Simulation summary

AlLaGeSe4 (#40) by r²SCAN → net magnetization 0.00 μB/atom
GaYS2 (#160) by r²SCAN → density ρ 3.76 g/cm³, E_hull (compound itself excluded from the hull) 203 meV atom⁻¹, E_coh 4.71 eV/atom
double perovskite TaNdSr2O6 by r²SCAN → volume 14.8 Å^3/atom; vs experiment: volume = 14.67 Å³/atom (diffraction)
LiSc(CN2)2 (C2/m) by r²SCAN → high-frequency relative permittivity 4.13, lowest zone-center optical phonon frequency 161 cm-1, wavenumber of the highest vibrational mode at the Brillouin zone center with TO–LO splitting 2262 cm-1
B2 TcV by r²SCAN → net magnetization 0.00 μB/atom
Be2MgCl6 (#5), gap: HSE06, wavelength: 589, thickness: 500 by an independent-particle absorption spectrum (r²SCAN+rVV10, shifted to HSE06's gap) → Abbe number 53.9
TaGa2N2 (#194) by r²SCAN+rVV10 (remark: the magnetic order is undecided) → largest atomic magnetic moment 0.19 μ_B, magnetisation μ_0M 0.09 T, magnitude of the spin polarization at the Fermi level 18 %, energy gain of the FM state over the most stable alternative spin configuration 1 meV per magnetic atom
In37ZnCdRh5 (#1) by r²SCAN → E_f -0.16 eV/atom
RbNa2Nb3O9 (P3c1) by r²SCAN+rVV10 → volume 12.6 Å^3/atom
Sr2GeO4 (#14) by r²SCAN → volume 14.9 Å^3/atom
Pd3Lu3SbAs2 (#189) by PBEsol → E_f -1.13 eV/atom
Li2MgCl4 (Pc) by r²SCAN → calculated E_gap 6.22 eV
LaPbLiCl6 (#143) by r²SCAN+rVV10 → volume 23.4 Å^3/atom
Os2TiHf (#123) by r²SCAN → volume 15.9 Å^3/atom
BeV5B3P3 (#156) by r²SCAN → ρ(300 K) for 8 nm × 8 nm wire from r2SCAN 43.5 μΩ cm
TiZrN2 (#166) by anisotropic Eliashberg theory in r²SCAN → T_c (anisotropic Eliashberg, r2SCAN) 13.7 K
Ru2MgY3 (#123) by r²SCAN+rVV10 → density ρ 6.12 g/cm³, E_hull (compound itself excluded from the hull) -5 meV atom⁻¹, E_coh 4.99 eV/atom, electronic density of states at the Fermi level N(E_F) 0.59 per eV per atom
SrNa2GeO4 (#36) by r²SCAN → high-frequency relative permittivity 2.95, lowest zone-center optical phonon frequency 66 cm-1, wavenumber of the highest vibrational mode at the Brillouin zone center with TO–LO splitting 762 cm-1, mean polar phonon frequency 113 cm-1
AlBaGeF (#156) by r²SCAN+rVV10 → volume 22.6 Å^3/atom
Lu8Os3O12F24 (P-4m2) by r²SCAN → low-frequency dielectric constant 6.0
NiMgO3 (#148) by r²SCAN, of the electrons alone, at long wavelengths → RI 2.690, birefringence Δn 0.397
Nd3N2Se (P-3m1) by a learned potential, quasi-harmonic to first order, on a structure that the potential relaxed and DFT didn't → α_c (300 K, MLIP) 7.1 10⁻⁶/K
CrNiCsI6 (#216) by r²SCAN+rVV10 → net magnetization 0.58 μB/atom
Si2B3P3 (#160) by r²SCAN → volume 13.6 Å^3/atom
BeZrSi (#194) by r²SCAN+rVV10 → volume 14.4 Å^3/atom
Pb2CdPd3 (#191) by phonons alone in PBEsol, at 300 K → 300 K mean free path of conduction electrons 6.0 nm
TmTl3 (Pm-3m) by r²SCAN → density ρ 12.52 g/cm³, E_hull (compound itself excluded from the hull) -1 meV atom⁻¹, electronic density of states at the Fermi level N(E_F) 0.49 per eV per atom
Bi4Sr3Li4 (#71) by r²SCAN+rVV10 → volume 27.3 Å^3/atom
Ti2WMo3Re4 (R-3m) by r²SCAN → energy width of the hyperbolic regime 0.00 eV, CIELAB chroma C*_ab 1, color coordinate L* 80, a* (CIE 1976 L*a*b*) 0.00, CIELAB b* 1, lowest principal plasma energy 4.17 eV
SiPBr (#31) by r²SCAN+D4 → net magnetization 0.00 μB/atom
SnNaAs (#186) by r²SCAN, of the electrons alone, at long wavelengths → birefringence Δn 0.613, RI 3.191
defect chalcopyrite HgGa2S4 (I-4) by r²SCAN+rVV10 (remark: without LO-TO splitting) → highest optical phonon frequency at Γ 371 cm-1